Simulation summary

1. In3GaSbBi3 in Pmm2, +0.5% uniaxial strain along [100]: vdW-DF-C09 volume per atom 29 Å3/atom
2. ScAlO3 in No. 161, ε_biax = -0.8% in the (0001) plane: DFT-LDA computed lowest direct bandgap 4.914 eV
3. Lu4GaNbO10 in No. 9: SevenNet-0+D3(BJ) (machine-learned potential) (remark: without LO-TO splitting) maximum zone-center phonon frequency (no LO-TO splitting) 847 cm-1
4. Cs2PbSnCl6 in No. 123, strained +1.5% in shear between [110] and [001]: DFT (PBE) hole effective mass (harmonic mean over directions) 0.161 m_0, energy difference ΔE with respect to the unstrained lattice 0.134 meV per atom, shear component of the stress tensor 0.083 GPa
5. RbAuSe in No. 63: DFT (PBEsol) CBM effective mass 0.36 m_0
6. face-centered cubic Pt: DFT (PBE) c44 62.68 GPa, ν_VRH 0.399, longitudinal wave speed c_L in a polycrystal 3.910 km/s, polycrystalline shear wave velocity 1.601 km/s, Debye temperature from elastic wave velocities 215.9 K [lab value: C44 77 GPa (extrapolated to 0 K), Poisson's ratio 0.39 (298 K, annealed), longitudinal speed of sound 3900 m/s, or 3.9 km/s (298 K), transverse speed of sound 1730 m/s (293 K), Debye temperature 240 K (fcc)]
7. K5Sr2Bi3 in No. 139: DFT (PBEsol) c44 10.10 GPa, ν_VRH 0.245, longitudinal wave speed c_L in a polycrystal 2.700 km/s, polycrystalline shear wave velocity 1.569 km/s, Debye temperature from elastic wave velocities 147.0 K
8. HfVNb2N4 in No. 25, at the lattice parameters of HfTiNb2N4: DFT (PBEsol) density of states within about 0.2 eV of the Fermi energy 0.416 states/eV per atom
9. TiHf2O6 in No. 21: optB88-vdW CBM effective mass 1.43 m_0
10. Nb5MoC3B3 in No. 156: r2SCAN meta-GGA a 3.264 angstrom, lattice parameter c 15.05 angstrom, crystal density 7.524 g cm⁻³, ⟨d_NN⟩ 2.204 angstrom, maximum first-shell bond length around boron 2.654 angstrom
11. In3Ga2AlSb6 in P3m1: DFT (PBEsol) volume per atom 32 Å3/atom
12. In2GaAl2P5 in No. 160: DFT (PBEsol) polycrystalline shear wave velocity 3.247 km/s, Debye temperature from elastic wave velocities 382.8 K
13. AgNa3O2 in No. 166: PBE+U+D3(BJ) lowest zone-centre optic mode frequency (negative when imaginary) -81.83 cm-1
14. PbHgSe2, sheet, -0.75% biaxial strain in its plane: DFT (PBEsol) CBM effective mass 0.06 m_0
15. Cs2CaV4O12 in No. 123: PBE+U net magnetic moment μ 0.0 μ_B/atom
16. CuFeV2O7 in No. 5, ε_biax = +2.4% in the (010) plane: SevenNet-l3i5 (machine-learned potential) energy difference ΔE with respect to the unstrained lattice 5.422 meV per atom, direction-averaged in-plane stress σ_ip (positive for tension) 2.918 GPa
17. NbN in Fm-3m, on the lattice of ZrN: DFT-LDA ⟨d_NN⟩ 2.265 angstrom, average nearest-neighbor distance at the 6-coordinate Nb site 2.265 angstrom
18. V3InO6 in No. 146, spin-paired calculation: DFT (PBE) computed E_g 0.0 eV
19. HfZr2S6 in No. 71: DFT (PBEsol) volume per atom 20 Å3/atom
20. BaPbTiSnO6 in P4/nmm: DFT (PBE) energy relative to the ordered F-43m structure 0.803 meV per atom
21. MgSc2GeO6 in No. 14: r2SCAN meta-GGA (remark: doubtful) hole effective mass (harmonic mean over directions) 1.297 m_0
22. rock-salt SnS in Fm-3m: DFT-LDA volume per atom 23 Å3/atom [lab value: volume 24.39 Å³/atom (diffraction)]
23. Nb4VN5 in No. 87: DFT (PBEsol) a 6.860 angstrom, lattice parameter c 4.316 angstrom, crystal density 8.053 g cm⁻³, ⟨d_NN⟩ 2.118 angstrom
24. BaSrZr2O6 in No. 160: DFT-LDA ΔE_f -3.6 eV per atom
25. MnFe2Co2Ni7 in No. 38: DFT (PBEsol) volume per atom 11 Å3/atom
26. 4H-ZnSe: HSE06@PBE computed lowest direct bandgap 2.329 eV [lab value: ZnSe (F-43m): band gap 2.6 eV (0 K)]
27. Co3ZnC in Pm-3m: DFT (PBE) ΔE_f 0.0 eV per atom
28. MnPd3B2C2 in P-6m2: DFT (PBE) density of states within about 0.2 eV of the Fermi energy 0.350 states/eV per atom, DOS spin polarization near E_F 7.41 %, maximum site-projected spin moment 1.699 μB
29. NaNbO2S in No. 123, pressurized to 15 GPa: SCAN (remark: doubtful) hole effective mass (harmonic mean over directions) 0.228 m_0
30. wurtzite CdS in No. 186: PBE+D3 (remark: doubtful) mean electronic dielectric constant ε_∞ 6.177, static refractive index n(0) averaged over directions 2.485 [lab value: electronic permittivity 5.32 (wurtzite, 298 K), refractive index 2.6 (single crystal, at luminescence light)]
31. cubic perovskite LaTiO3, (001) biaxial strain, ε_∥ = +2.4%, ε_⊥ = 0: PET-MAD-S 1.6 (machine-learned potential) energy difference ΔE with respect to the unstrained lattice 16.63 meV per atom, direction-averaged in-plane stress σ_ip (positive for tension) 8.722 GPa
32. Pt2AgCu5 in Cmmm: EAM (force field) volume per atom 13 Å3/atom